- Cu2InAlO4 (P-3m1): HSEsol computed widest gap near the Fermi level 2.181 eV, computed gap between filled and empty levels 2.181 eV
- GaAlO3 (No. 155), mercury dopant on an aluminum site, 1 in 8: PBEsol+D3(BJ) (remark: doubtful: a missing or small moment may come from starting with too little spin, or none) computed widest gap near the Fermi level 2.856 eV [experiment: GaAlO3 (alloy, R-3c): band gap 6.45 eV (film, XPS energy-loss onset)]
- Mg5ZnO6 (No. 12), neutral oxygen vacancy (next to 6 Mg), 36-atom cell: r²SCAN0 computed widest gap near the Fermi level 3.777 eV, computed gap between filled and empty levels 3.777 eV
- TaNbO5 (Pm): GGA-PBE computed widest gap near the Fermi level 1.599 eV, computed gap between filled and empty levels 1.599 eV
- WMoS4 (No. 59): optB88-vdW computed widest gap near the Fermi level 0.916 eV, computed gap between filled and empty levels 0.916 eV [experiment: WMoS4 (alloy, P63/mmc): band gap 1.4 eV (photoluminescence at ambient conditions)]
- SiO2 (No. 5), aluminum dopant on a silicon site (site 3 of 4), 25% Al: LDA computed widest gap near the Fermi level 5.574 eV, computed gap between filled and empty levels 0.000 eV [experiment: undoped SiO2 (phase not stated): band gap 9.0 eV (indirect)]
- Ta3NbN4O4 (No. 8): GGA-PBE computed widest gap near the Fermi level 2.006 eV, computed gap between filled and empty levels 2.006 eV
- TiSnS4 (No. 164), under -0.8% of biaxial strain in the (0001) plane: HSE computed widest gap near the Fermi level 1.026 eV, computed gap between filled and empty levels 1.026 eV
- dolomite-type BaB2TiO6, neutral oxygen vacancy, 30-atom cell: GGA-PBEsol (remark: doubtful) computed widest gap near the Fermi level 1.367 eV
- Rb4GaVF12 (No. 164), neutral fluorine vacancy (1-fold site), 36-atom cell: HSEsol (remark: doubtful) computed widest gap near the Fermi level 2.775 eV
- Al3PSb2 (No. 119), selenium dopant on a phosphorus site, 1 in 5: PBEsol0 (remark: doubtful: the moment doesn't fit the electron count, so bands are partly filled on this k-mesh) computed widest gap near the Fermi level 1.317 eV, computed gap between filled and empty levels 0.000 eV, net spin moment of the cell 0.748 μB, largest spin moment on one atom 0.022 μB
- GaAlB4N6 (No. 156), neutral nitrogen vacancy (site 3 of 6), 48-atom cell: HSE06@PBE computed widest gap near the Fermi level 1.581 eV, computed gap between filled and empty levels 0.694 eV, net spin moment of the cell 0.998 μB, largest spin moment on one atom 0.079 μB
- HfSnS4 (No. 164), neutral hafnium antisite on the tin site, 24-atom cell: GLLB-SC computed widest gap near the Fermi level 1.260 eV, computed gap between filled and empty levels 1.260 eV
- LaGaO3 (No. 74), neutral gallium antisite on the lanthanum site, 30-atom cell: HSE computed widest gap near the Fermi level 4.220 eV, computed gap between filled and empty levels 4.220 eV [experiment: undoped LaGaO3 (orthorhombic perovskite, Pnma): band gap 4.4 eV]
- In2GaAlO6 (No. 187), neutral indium vacancy, 30-atom cell: LDA computed widest gap near the Fermi level 1.630 eV, computed gap between filled and empty levels 0.000 eV
- In3AlO6 (R3), Ge substituting for In (site 3 of 3), 16.7% Ge: r²SCAN computed widest gap near the Fermi level 1.934 eV, computed gap between filled and empty levels 0.000 eV
- MgZnO2 (Pm), Sn substituting for Mg (site 3 of 3), 1 in 6: GGA-PBEsol (remark: doubtful) computed widest gap near the Fermi level 0.532 eV [experiment: Mg0.5Zn0.5O (alloy): band gap 4.5 eV (film)]
- MgZn2S3 (No. 156): GGA-PBEsol computed widest gap near the Fermi level 2.240 eV, computed gap between filled and empty levels 2.240 eV
- LiCuIn2Se4 (I-4): GGA-PBE computed widest gap near the Fermi level 0.632 eV, computed gap between filled and empty levels 0.632 eV [experiment: LiCuIn2Se4 (alloy, I-42d): band gap 1.5 eV]
- InGa2N3 (No. 8), aluminum dopant on an indium site (site 1 of 2), 1 in 4: HSE06@PBE computed widest gap near the Fermi level 2.177 eV, computed gap between filled and empty levels 2.177 eV
- AlAs, selenium dopant on an arsenic site, 1 in 16: HSE computed widest gap near the Fermi level 1.908 eV, computed gap between filled and empty levels 0.000 eV [experiment: undoped AlAs (zinc blende, F-43m): band gap 2.15 eV (300 K, indirect)]
- MgCdZn2O4 (No. 156), neutral zinc antisite on the cadmium site, 32-atom cell: GGA-PBEsol computed widest gap near the Fermi level 0.596 eV, computed gap between filled and empty levels 0.596 eV
- Ge3SiO8 (No. 10): GGA-PBE computed widest gap near the Fermi level 1.891 eV, computed gap between filled and empty levels 1.891 eV
- SnSiO4 (No. 7): HSE06@PBE computed widest gap near the Fermi level 5.011 eV, computed gap between filled and empty levels 5.011 eV
- ZnAl4HfN6 (No. 8): rSCAN computed widest gap near the Fermi level 3.882 eV, computed gap between filled and empty levels 3.882 eV
- Mo2SSe2Te (No. 156): vdW-DF computed widest gap near the Fermi level 0.378 eV, computed gap between filled and empty levels 0.378 eV
- rhombohedral BaTiO3 (No. 160): WC computed widest gap near the Fermi level 2.287 eV, computed gap between filled and empty levels 2.287 eV [experiment: BaTiO3 (P4mm): band gap 3.2 eV]
- rutile TiO2 (P42/mnm): HSEsol computed widest gap near the Fermi level 3.300 eV, computed gap between filled and empty levels 3.300 eV [experiment: band gap 3.05 eV (rutile)]
- SnGeSi4N8 (Pm), neutral Ge-on-Si antisite (site 3 of 4), 28-atom cell: GGA-PBE computed widest gap near the Fermi level 2.730 eV, computed gap between filled and empty levels 2.730 eV
- B2 KCl, sulfur dopant on a chlorine site, 1 in 16: LDA computed widest gap near the Fermi level 3.657 eV, computed gap between filled and empty levels 0.000 eV [experiment: undoped KCl (Fm-3m): band gap 8.5 eV]
- wurtzite ZnTe, gallium dopant on a zinc site, under +1% of biaxial strain in the (0001) plane, 25% Ga: TPSS computed widest gap near the Fermi level 0.338 eV, computed gap between filled and empty levels 0.000 eV [experiment: ZnTe (P63mc): band gap 2.3 eV (nanostructure, micro-photoluminescence of single nanowires at room temperature)]
- sphalerite (ZnS), silver dopant on a zinc site, 25% Ag: GGA-PBE computed widest gap near the Fermi level 1.528 eV, computed gap between filled and empty levels 0.000 eV [experiment: undoped ZnS (zincblende, F-43m): band gap 3.85 eV (19 K, measured value quoted from literature)]